According to r2SCAN, potassium uranate in I4/mmm, #139 has a density of 5.08 g/cm^3, an E_compound − E_competing phases of -65 meV atom⁻¹ and a cohesive energy of 5.50 eV atom⁻¹.
At the r2SCAN level, Pd2ZnZr in Pmmn, #59 shows an elastic shear modulus of 43 GPa and a modulus of elasticity in tension of 119 GPa.
According to HSE06, Li2CeN2 in P-3m1 has a computed smallest direct gap of 2.84 eV, a computed band gap including spin-orbit coupling of 2.74 eV, a density of 5.13 g/cm^3 and an E_compound − E_competing phases of -153 meV atom⁻¹.
At the PBEsol level, a (100)-oriented surface of Mg5NdNi in Cmcm, #63 (no spin) shows an electron work function of 3.47 eV.
At the r2SCAN level, AlB2-type hafnium diboride shows a heat of formation of -1.07 eV atom⁻¹. Measurements on it find a formation enthalpy of -328.5 kJ/mol (298 K, fluorine bomb calorimetry).
At the r2SCAN level, the (101) surface of SrAu10Zn2 in Fmmm shows a surface energy γ of 0.90 J/m2.
According to r2SCAN, K2Te3Zr in P2_1/c, #14 has a V/N of 37.1 Å3/atom.
According to r2SCAN, a (110)-oriented surface of CuNbO3 in C2/m, #12 has a VBM depth below vacuum of 6.37 eV.